DFT results

LAK predicts that MnTe₂ (space group Pa-3) (+3% (110) biaxial strain, out-of-plane dimension fixed) has a magnetic moment of 1.2 μB per atom. r²SCAN+rVV10 predicts that CsCl-type CoTi has a magnetic moment of 0.4 μB per atom. SCAN gives CrNbCN (space group R3m) a magnetic moment of 0.5 μB per atom. LDA+U gives SnVN₂F₂ (space group Pm) a magnetic moment of 0.2 μB per atom. LAK predicts that Ru₃Al (space group Fm-3m) (external pressure of 12 GPa) has a magnetic moment of 0.7 μB per atom. DFT (LDA) predicts that L12-ordered CoNi₃ has a magnetic moment of 0.9 μB per atom. Experiment gives CoNi3 (alloy, Fm-3m) a saturation moment per atom of 0.9625 μB (magnetic induction). DFT-PBEsol predicts that ZnCr₂O₄ (space group I4₁/amd) (+1.5% biaxial strain parallel to (001)) has a magnetic moment of 0.0 μB per atom. DFT-HSE06 predicts that NiHgF₃ (space group Pm-3m) has a magnetic moment of 0.5 μB per atom. DFT-PBE predicts that an atomically thin sheet of NiClBr has a magnetic moment of 0.7 μB per atom. DFT-r2SCAN gives NaNiAs₃O₉ (space group P-6c2) a magnetic moment of 0.0 μB per atom. DFT-PBE predicts that CoSe (space group P63/mmc) (on the lattice of TiSe) has a magnetic moment of 0.5 μB per atom. DFT-PBE gives Fe2TiO5 (space group Cmc21) a magnetic moment of 0.0 μB per atom. DFT-PBEsol gives La2RuAlO6 (space group I4/m) (-0.5% biaxial strain in the (001) plane) a magnetic moment of 0.1 μB per atom. DFT-r2SCAN gives PbMnSiO₄ (space group Pnma) a magnetic moment of 0.0 μB per atom. DFT-PBEsol gives Fe₂PtNi₅ (space group P4/mmm) a magnetic moment of 1.2 μB per atom. RPBE gives FeCo2Ni (space group P4/mmm) (on the lattice of FePt2Ni) a magnetic moment of 1.8 μB per atom. RPBE predicts that SrCaTiMnO6 (space group Pmmm) (+1.5% biaxial strain in the (001) plane, other dimensions held) has a magnetic moment of 0.3 μB per atom. DFT-r2SCAN predicts that Mn₃PtN (space group R-3m) (external pressure of 8 GPa) has a magnetic moment of 0.0 μB per atom. DFT-PBE predicts that Ta₂CrC₃ (space group Immm) (-2% biaxial strain parallel to (001)) has a magnetic moment of 0.4 μB per atom. PBE+U gives Sr₃Ni₂Sn₄O₁₄ (space group C2) a magnetic moment of 0.1 μB per atom. r²SCAN+D3(BJ) gives Ba2NdSbO6 (space group R-3) (-1.2% uniaxial strain along [0001]) (remark: 4f moments left out) a magnetic moment of 0.0 μB per atom. DFT-PBEsol gives PbFe₂O₄ (space group Ama2) (remark: not the ground state) a magnetic moment of 1.4 μB per atom. DFT (LDA) predicts that MnFe5 (space group P-3m1) has a magnetic moment of 1.8 μB per atom. revPBE gives Ba2MnTaO6 (space group P4/mmm) a magnetic moment of 0.4 μB per atom.